* triclinic C20H24N2O6 (P-1, triclinic): r2SCAN+rVV10 hole effective mass at 10° from the a axis 3.1 m₀, effective mass of holes at 13° to the ac-plane normal 8.5 m₀
* tetragonal Sr2PdIn7 (P-4m2, tetragonal): DFT (r2SCAN) V_zz(Sr) -1.95 ×10²¹ V/m², η of the EFG at Sr 0.59, Sr quadrupolar coupling constant C_Q (absolute value) 14.4 MHz, highest nuclear quadrupole resonance frequency of strontium 2.33 MHz, V_zz(Pd) -1.29 ×10²¹ V/m², η of the EFG at Pd 0.00
* rhombohedral Rb3CoAg2H9 (R-3m, rhombohedral): DFT (r2SCAN) reflectance (λ = 450 nm) 18 %, reflectance (λ = 550 nm) 12 %, reflectance (λ = 633 nm) 13 %, reflectance (λ = 650 nm) 14 %
* MnRe2O8 (C2/m): r2SCAN+U+rVV10 V_zz(Mn) 1.29 ×10²¹ V/m², η of the EFG at Mn 0.06, Mn quadrupolar coupling constant C_Q (absolute value) 10.3 MHz, highest nuclear quadrupole resonance frequency of manganese 3.09 MHz, V_zz(Re) -11.0 ×10²¹ V/m², η of the EFG at Re 0.85
* tetragonal NdRh4B4 (P42/nmc, tetragonal): DFT (r2SCAN) interband imaginary permittivity ε″ at 0.5 eV 52, interband imaginary permittivity ε″ at 0.75 eV 38, interband imaginary permittivity ε″ at 1 eV 27, interband imaginary permittivity ε″ at 1.25 eV 31, interband imaginary permittivity ε″ at 1.5 eV 28, interband imaginary permittivity ε″ at 2 eV 19
* orthorhombic La2Ni9In (Cmmm, orthorhombic): DFT (r2SCAN) bulk elastic modulus 135 GPa
* Sr2CaWO6 (Fm-3m): DFT (r2SCAN) calculated bandgap 3.27 eV; vs measured: Sr2CaWO6 (P21/c): band gap = 3.6 eV (powder, diffuse reflectance)
* monoclinic Cs2Ac2PuO6 (C2/m, monoclinic): r2SCAN shifted to the HSE06 gap long-wavelength refractive index 1.80, ε_∞ 3.25, 589 nm refractive index 1.83, birefringence in the long-wavelength limit 0.096, birefringence (λ = 589 nm) 0.105, Abbe number (ν_d) 38
* monoclinic C8H8CdN4S2 (C2/c, monoclinic): r2SCAN+rVV10 hole effective mass along a direction 17° from [101] 1.5 m₀, hole effective mass along a direction 3° from [10−1] 4.2 m₀, hole eff. mass (b direction) 12 m₀
* rhombohedral Ti6GaN (R-3, rhombohedral): DFT (r2SCAN) bare plasma frequency ω_pl 1.72 eV, root-mean-square Fermi velocity 1.53 ×10⁵ m/s, figure of merit ρ_0λ 26.9 ×10⁻¹⁶ Ω m², minimum unscreened plasma frequency 1.66 eV, maximum Drude plasma frequency 1.75 eV, ρλ product along the best axis 26.3 ×10⁻¹⁶ Ω m²
* trigonal K6Mn3Br14 (P3, trigonal): r2SCAN+U+rVV10 μ_0M 0.20 T
* orthorhombic HgCdTe2 (Pmn21, orthorhombic): r2SCAN+rVV10 shifted to the HSE06 gap calculated offset of the absorption onset above the band gap 0.07 eV, photon energy at which the direct absorption coefficient reaches 10 μm⁻¹ 2.18 eV, direct-transition absorption coefficient α(589 nm) 9.4 per μm, ideal PCE at 0.5 μm absorber thickness (direct transitions only) 22.4 %